Benchmark for C14H16MgN2O12 (P-1)

### Volume
| source | value | notes |
|---|---|---|
| lab | 9.75 Å³/atom | 200 K, diffraction |
| r2SCAN+rVV10 | 9.24 Å³/atom | calculated |